Calculated properties

MgS (space group P63mc) | r2SCAN | atomic volume 22.7 Å³/atom [experimental value: MgS (Fm-3m): volume = 17.61 Å³/atom (diffraction)]
Al4Tb (space group Imma) | r2SCAN | atomic volume 18.8 Å³/atom